First-principles data

MgBr2 (P42/mnm) by HSE06@PBE -> calculated smallest direct gap 4.467 eV [measured: MgBr2 (P-3m1): band gap 8.2 eV]
lead metastannate (PbSnO3) (No. 87), under biaxial strain of -3% in the (001) plane by HSE06@PBE -> calculated smallest direct gap 2.881 eV [measured: unstrained PbSnO3 (Fd-3m): band gap 2.8 eV (powder, UV-vis diffuse reflectance)]
GaSc5N6 (P-6m2), +1.5% uniaxial strain along [0001] by HSE06 -> calculated smallest direct gap 2.447 eV
YSc2AlN4 (No. 12) by SCAN -> calculated smallest direct gap 1.628 eV
LiInBr2 (No. 123) by WC -> calculated smallest direct gap 1.528 eV
AlTaO4 (C2/m), -2.25% uniaxial strain along [010], other dimensions held by HSE06@PBE -> calculated smallest direct gap 6.466 eV
ordered Mg0.5Zn0.5SiO3 (No. 8) by HSE06@PBE -> calculated smallest direct gap 5.613 eV
BaAlBO3F2 (P-62c) by optB88-vdW -> calculated smallest direct gap 6.631 eV [measured: optical gap 7.52 eV (UV absorption edge)]